First-principles data

[PET-MAD-S 1.6 (machine-learned potential)] cubic Li2AuSb [F-43m]: V/N = 17.5 Å^3/atom [measured: volume = 16.71 Å³/atom (diffraction)]
[PBE] trigonal Ba3ZrHf2O9 [P-3m1] (remark: doubtful: it includes the strain energy of another functional's geometry): ΔEf = -3.38 eV atom⁻¹